Simulation summary

Within PBEsol, the (110) surface of YSc4N5 [I4/m] (10.2 Å film) is found to have a surface energy of 1.96 J/m2.

Substitutional Zn on the In site in a sheet of ordered In0.5Ga0.5S0.5Se0.5 (1 in 9) was studied in PBEsol (remark: doubtful), where its work function equals 5.97 eV.

Within PBE, the (311) Au surface (8.6 Å film) is found to have a density of states within about 0.2 eV of the Fermi level of 0.323 states/eV per atom.

hexagonal AuCuSn2 [P-6m2] was studied in PBEsol, where its volume equals 20.4 Å³/atom.

Within HSEsol, a 2D form of ε-InSe [P-6m2] (2 layers) is found to have an electron affinity of 4.42 eV. Experimentally, InSe (layered, R3m) has an electron affinity of 4.45 eV (few layers).

A neutral Sc-on-Co antisite in ScZrCo4 [F-43m] (24-atom cell, from the pure elements) was studied in LDA (remark: doubtful: it includes the strain energy of another functional's geometry), where its formation energy equals 1.09 eV.

the (11-20) rhombohedral Li2HCl surface [R-3m] (15.0 Å film) was studied in r2SCAN, where its electron affinity equals 1.43 eV.

trigonal Hf2AlRu3 [P-3m1] was studied in PET-OMAD-S (machine-learned potential), where its bulk modulus equals 199 GPa.